crystal, space group, system, method, remark, result, experimental value
trigonal In₃BN₂P₂, "P3m1, trigonal", -2.4% biaxial strain in the (0001) plane, TPSS, -, N(E) within ~0.2 eV of E_F 0.118 states/eV per atom, -
monoclinic ordered In₀.₆Ga₀.₄As, "C2, monoclinic", -, SevenNet-l3i5 (machine-learned potential), -, ΔH_f -0.28 eV/atom, -
orthorhombic LuNiIn₂, "Cmcm, orthorhombic", -1.2% biaxial strain in the (001) plane, PBEsol, -, N(E) within ~0.2 eV of E_F 0.433 states/eV per atom; strain energy E_s 2.045 meV per atom; average in-plane stress (tensile positive) -1.367 GPa, -
rhombohedral Pt₃Pd₄, "R3, rhombohedral", on the lattice of Pt3Ni4, r2SCAN, -, compression modulus 484 GPa, -
full-Heusler ZrCo2Ga, Fm-3m, -, rev-vdW-DF2+SOC, -, N(E) within ~0.2 eV of E_F 0.505 states/eV per atom; maximum site-projected spin moment 0.547 Bohr magnetons; maximum absolute local orbital moment 0.017 Bohr magnetons, -
tetragonal CuAgB₂Se₄, "I4̄, tetragonal", +0.5% biaxial strain in the (001) plane, BEEF-vdW, -, volume per atom 18.9 Å^3/atom, -
rhombohedral Sr₂CuGe, "R3m, rhombohedral", -, r2SCAN, -, spin polarization P close to the Fermi level -3.28 %; maximum site-projected spin moment 0.034 Bohr magnetons; ν_VRH 0.308; polycrystalline longitudinal elastic wave velocity v_l 2.968 km s⁻¹; S-wave velocity of the polycrystalline material 1.562 km s⁻¹; Debye temperature Θ_D from the average sound velocity 162.1 K, -
orthorhombic AgZn₂GaS₄, "Fmm2, orthorhombic", -, PBEsol+D3(BJ), -, calculated E_g 1.36 eV, -
triclinic ordered Zn₁.₅Cd₀.₅GaNO₂, "P1, triclinic", +1.5% uniaxial strain along [100], PET-MAD-S 1.6 (machine-learned potential), -, volume per atom 12.4 Å^3/atom, -
TiAu4, I4/m, +1.5% uniaxial strain along [110], PBEsol, -, volume per atom 16.6 Å^3/atom, -
V3B4, Immm, -, HSE06, -, N(E) within ~0.2 eV of E_F 0.278 states/eV per atom, -
trigonal Ca₂BaI₆, "P3̄1m, trigonal", at 1 GPa, rev-vdW-DF2, -, volume per atom 41.1 Å^3/atom, -
trigonal CoPdNiSi₆, "P3m1, trigonal", -, r2SCAN, -, ΔH_f -0.32 eV/atom, -
triclinic KGaBr₆, "P1, triclinic", -, r2SCAN, -, lattice parameter a 6.338 angstrom; cell parameter along the b axis 6.633 angstrom; cell length c 7.366 angstrom; density 3.248 g cm⁻³; mean nearest-neighbour (NN) spacing 2.498 angstrom; minimum first-shell distance around K 3.435 angstrom, -
D019 WCo3, P63/mmc, no spin, r2SCAN, -, N(E) within ~0.2 eV of E_F 0.972 states/eV per atom, -
trigonal ordered NbReS₂.₅Te₁.₅, "P3m1, trigonal", -2% biaxial strain in the (0001) plane, r2SCAN+D3(BJ), -, out-of-plane strain ε_⊥ for the (0001) orientation 1.411 %, -
trigonal Hf₃ScBi₂As₂, "P3m1, trigonal", -, HSE06, -, ΔH_f -0.86 eV/atom, -
orthorhombic Na₂MnF₄, "Fmmm, orthorhombic", -, HSE06, -, magnetic moment 0.00 μB/atom, -
AlSb, R-3m, at 4 GPa, WC, -, N(E) within ~0.2 eV of E_F 0.509 states/eV per atom; mean Fermi velocity ⟨v_F⟩ 13.87 10⁵ m/s, -
hexagonal CaLaPt₂Ni₆B₂, "P6/mmm, hexagonal", -, r2SCAN, -, lattice parameter a 5.156 angstrom; cell length c 7.031 angstrom; density 9.674 g cm⁻³; mean nearest-neighbour (NN) spacing 2.265 angstrom; minimum first-shell distance around La 2.977 angstrom; maximum first-shell La–neighbour separation r_max 2.977 angstrom, -
Ru2CuAl, P2/m, -, LDA, doubtful, mean Fermi velocity ⟨v_F⟩ 2.846 10⁵ m/s, -
tetragonal Hf₃NbFe₄, "P4/mmm, tetragonal", -, PBEsol, -, minimum optical phonon frequency ω_min at the Γ point (imaginary modes negative) 55.05 cm⁻¹, -
W3SeS, Cmcm, on the lattice of Nb3SeS, rev-vdW-DF2, -, calculated E_g 0.00 eV, -
monoclinic La₃Cu₂Zn₄, "C2/m, monoclinic", -, HISS, -, N(E) within ~0.2 eV of E_F 0.662 states/eV per atom, -
rhombohedral Pb₃Si₁₃, "R3m, rhombohedral", -1.5% uniaxial strain along [0001], PET-OMAD-S (machine-learned potential), -, volume per atom 23.0 Å^3/atom, -
Ba3RuSb2O6, P-3m1, -, r2SCAN, -, N(E) within ~0.4 eV of E_F 0.305 states/eV per atom, -
hcp Pd, "P6₃/mmc, hexagonal", -, GFN1-xTB (tight binding), -, volume per atom 15.9 Å^3/atom, Pd (Fm-3m): volume = 14.75 Å³/atom (diffraction)
tetragonal In₃Sb₂As, "I4̄m2, tetragonal", -, AM05, -, volume per atom 32.6 Å^3/atom, -
TaV2Si6, C222, +1.5% biaxial strain in the (001) plane, PBEsol+DMFT, -, largest screened d-shell local moment in the paramagnetic phase 0.205 Bohr magnetons; largest equal-time local magnetic moment of any d shell 1.845 Bohr magnetons; effective mass enhancement 1.169, -
tetragonal Co₂MnAl₄, "I4mm, tetragonal", -, MACE-MPA-0 (machine-learned potential), not the ground state; doubtful: it relaxed to a cell whose proportions differ from the given one's by over 8%, compression modulus 95 GPa, -
LiMgPdSn-type CrFeCoGe, -, -, MACE-MPA-0 (machine-learned potential), -, ΔH_f -0.05 eV/atom, -
1T-NbS₂, -, -, HSE06+D3(BJ), -, ΔH_f -1.22 eV/atom, NbS2 (phase not stated): formation enthalpy = -356 kJ/mol (298.15 K)